Calculated properties

formula	space group	system	functional	result	observed
SbNbO4	No. 33	-	DFT-r2SCAN	cell length a 5.566 Å; lattice constant b 4.937 Å; lattice parameter c 11.91 Å	a = 5.557, b = 4.932, c = 11.795 Å (diffraction, on the paper's own axes)
AlGaO3	No. 155	-	SevenNet-l3i5 (machine-learned potential)	atomic volume 9 Å^3/atom	-
TiVO4	P-421m	(100) surface, 6.8 Å film	vdW-DF-cx	workfunction 5.2 eV	-
Si2CGe	No. 156	(11-20) slab, 5.1 Å thin film	DFT-PBEsol	nearest-neighbor distance averaged over all atoms 1.989 Å; distance between the top and bottom atomic planes of the slab 4.587 Å; minimum nearest-neighbour distance 1.794 Å	-
Zn2MgO3	No. 44	substitutional Al on the Zn site (AlZn) (site 2 of 2), biaxial ε_∥ = +1% in (100) ({110} in cubic indices), 10% Al	DFT (LDA)	computed largest gap near E_F 1.451 eV; computed electronic gap between occupied and empty levels 0.000 eV	Zn2MgO3 (alloy, P63mc): band gap = 3.99 eV (film, optical transmission)
FeCuSrO3	No. 38	(010) slab, 5.9 Å thin film	DFT-PBEsol	magnetic moment per atom 0.6 μB per atom	-
Sb4As2PNF2	No. 8	-	PET-MAD-S 1.6 (machine-learned potential)	atomic volume 23 Å^3/atom	-
LaAuO2	No. 194	substitutional Hg on the La site (HgLa), 1 of 8 replaced	DFT-PBEsol	cell length a 3.828 Å; lattice parameter c 11.81 Å; ⟨d⟩ from the doped site to its 6 NNs 2.417 Å; change in average atomic volume -0.867 %	-